Computed values

Q: What does r2SCAN give for NiPt3 (Pmmm)?
A: The Fermi-level DOS including spin-orbit effects is 1.15 per eV per atom and the E_coh with spin-orbit coupling is 5.05 eV/atom.

Q: What does r2SCAN give for Cs2NaYI6 (Fm-3m)?
A: The r2SCAN gap without SOC is 3.55 eV.
In the lab, Cs2NaYI6 (P21/c) shows an optical gap of 3.65 eV (powder, diffuse reflectance).

Task: estimate the r²SCAN+U result for trigonal Sr₃CrSb₂O₉ (P3̄m1, trigonal).
Answer: bulk modulus K 160 GPa

Task: estimate the r2SCAN result for tetragonal La₆AgAl (I4/mmm, tetragonal).
Answer: Al 3p PDOS per atom integrated over occupied states 2.0 and EF-referenced center of mass of the occupied Al 3p partial DOS -1.44 eV